rVV10 run on cubic NO2 (remark: without LO-TO splitting) finished: highest optical phonon frequency at Γ = 1683 cm⁻¹ [experimental value: highest zone-centre phonon = 1724 cm⁻¹ (Raman)]
hybrid DFT (HSE06) run on SrLaAgSn (space group F-43m) (remark: without LO-TO splitting) finished: highest optical phonon frequency at Γ = 126 cm⁻¹
SevenNet-0 (machine-learned potential) run on TaNbV3 (space group Cm), at 6 GPa (remark: without LO-TO splitting) finished: highest optical phonon frequency at Γ = 234 cm⁻¹
DFT (r2SCAN) run on Sc2SrSnO6 (space group R3), with the lattice vectors of Sc2CaSnO6 (remark: without LO-TO splitting) finished: highest optical phonon frequency at Γ = 717 cm⁻¹
HISS run on MoPt2 (space group Immm), biaxially strained by +1.6% in the (100) plane (remark: without LO-TO splitting) finished: highest optical phonon frequency at Γ = 178 cm⁻¹
r²SCAN+D3(BJ) run on CaMgAsCl (space group R-3m), at 6 GPa (remark: without LO-TO splitting) finished: highest optical phonon frequency at Γ = 326 cm⁻¹
PET-OMat-S (machine-learned potential) run on Y3LiNiCuAl3 (space group P-6) (remark: without LO-TO splitting) finished: highest optical phonon frequency at Γ = 387 cm⁻¹
DFT (PBEsol) run on Cd2ZnS2Te (space group Imm2) (remark: without LO-TO splitting) finished: highest optical phonon frequency at Γ = 279 cm⁻¹
HISS run on Ag4NiAu (space group P4/mmm) (remark: without LO-TO splitting) finished: highest optical phonon frequency at Γ = 207 cm⁻¹
EAM (force field) run on hcp Pt (remark: without LO-TO splitting) finished: highest optical phonon frequency at Γ = 151 cm⁻¹
DFT (PBEsol) run on Zr6WPt (space group I4/mmm) (remark: without LO-TO splitting) finished: highest optical phonon frequency at Γ = 201 cm⁻¹
DFT (PBEsol) run on MnAl (space group Pm-3m) (remark: without LO-TO splitting) finished: highest optical phonon frequency at Γ = 346 cm⁻¹
DFT (r2SCAN) run on cubic BaF2 (space group Fm-3m), C2/m starting geometry (remark: without LO-TO splitting) finished: highest optical phonon frequency at Γ = 244 cm⁻¹ [experimental value: highest zone-centre phonon = 240.9 cm⁻¹ (fluorite, single crystal, 300 K, Raman spectroscopy)]
DFT (r2SCAN) run on NaAuCdSiS2Se2 (space group P1), on the lattice of NaAgCdSiS2Se2 (remark: without LO-TO splitting) finished: highest optical phonon frequency at Γ = 532 cm⁻¹
DFT (r2SCAN) run on cubic Laves phase TiCo2, sheared by +5.4% between the [001] and [110] axes (remark: without LO-TO splitting) finished: highest optical phonon frequency at Γ = 391 cm⁻¹
DFT (r2SCAN) run on Sc2InN3 (space group I4/mmm), at 5 GPa (remark: without LO-TO splitting) finished: highest optical phonon frequency at Γ = 603 cm⁻¹
hybrid DFT (HSE06) run on Ba2MnH7 (space group Cm) (remark: without LO-TO splitting) finished: highest optical phonon frequency at Γ = 1913 cm⁻¹
DFT (r2SCAN) run on Mg2YSbO6 (space group R-3) (remark: without LO-TO splitting) finished: highest optical phonon frequency at Γ = 702 cm⁻¹
hybrid DFT (HSE06) run on MgCuO2 (space group Cmme), +3% uniaxial strain along [010] (remark: without LO-TO splitting) finished: highest optical phonon frequency at Γ = 532 cm⁻¹
DFT (r2SCAN) run on Li2AlBS4 (space group I-4) (remark: without LO-TO splitting) finished: highest optical phonon frequency at Γ = 621 cm⁻¹
HSE06+D3(BJ) run on 1T-TiS2 (space group P-3m1), +1% uniaxial strain along [11-20] (remark: without LO-TO splitting) finished: highest optical phonon frequency at Γ = 411 cm⁻¹
DFT (r2SCAN) run on ordered Ge0.5Si0.5O2 (space group Cmmm) (remark: without LO-TO splitting) finished: highest optical phonon frequency at Γ = 906 cm⁻¹
MACE-MPA-0 (machine-learned potential) run on HfFeIrTl (space group F-43m) (remark: without LO-TO splitting) finished: highest optical phonon frequency at Γ = 150 cm⁻¹
DFT (PBEsol) run on MgCN2 (space group I-42d) (remark: without LO-TO splitting) finished: highest optical phonon frequency at Γ = 2101 cm⁻¹
DFT (PBEsol) run on RbKS5 (space group Cm), at 1.5 GPa (remark: without LO-TO splitting) finished: highest optical phonon frequency at Γ = 478 cm⁻¹
DFT (PBEsol) run on Li3H3N2 (space group Pm) (remark: without LO-TO splitting) finished: highest optical phonon frequency at Γ = 3354 cm⁻¹
DFT (r2SCAN) run on RbCuTe (space group P63/mmc) (remark: without LO-TO splitting) finished: highest optical phonon frequency at Γ = 175 cm⁻¹
hybrid DFT (HSE06) run on In2GaAlP4 (space group P3m1), at 4 GPa (remark: without LO-TO splitting) finished: highest optical phonon frequency at Γ = 467 cm⁻¹
PET-MAD-S 1.6 (machine-learned potential) run on YCuZnAl (space group R3m) (remark: without LO-TO splitting) finished: highest optical phonon frequency at Γ = 333 cm⁻¹
HSE06+D3 run on HgAlSI (space group P3m1) (remark: without LO-TO splitting) finished: highest optical phonon frequency at Γ = 458 cm⁻¹
MACE-MPA-0 (machine-learned potential) run on La4Si3GeO14 (space group Pm) (remark: without LO-TO splitting) finished: highest optical phonon frequency at Γ = 963 cm⁻¹
DFT (r2SCAN) run on Sn6SiC (space group P3m1), +1.5% biaxial strain in the (0001) plane, other dimensions held (remark: without LO-TO splitting) finished: highest optical phonon frequency at Γ = 525 cm⁻¹